With rVV10, we obtain for rock-salt PbTe (space group Fm-3m) (remark: without LO-TO splitting) a highest-frequency Γ mode without LO–TO splitting of 31 cm^-1. As measured, PbTe (Fm-3m) has a highest zone-centre phonon of 18 cm⁻¹ (rock salt, 5 K, optical spectroscopy).
Calculations on tetragonal V5Si3 with OFR2 yield a net spin moment of 0.00 Bohr magnetons per atom.
With DFT-r2SCAN, we obtain for monoclinic perovskite BiMnO3 (space group C2/c) a lattice parameter along the a axis of 9.590 Å, a unit cell dimension b of 5.534 Å, a cell length c of 9.670 Å and an angle β between lattice vectors a and c of 108.15 degrees. As measured, it has a = 9.552, b = 5.627, c = 9.878 Å (single crystal, 300 K, single-crystal X-ray diffraction, on the paper's own axes).
With DFT-HSE06, we obtain for Sr2CuO2Br2 (space group I4/mmm) (structure optimized with r2SCAN+rVV10+U) (remark: on the structure from r²SCAN+U+rVV10, of the electrons alone, at long wavelengths) a refr. index of 1.99 and a linear birefringence of 0.121.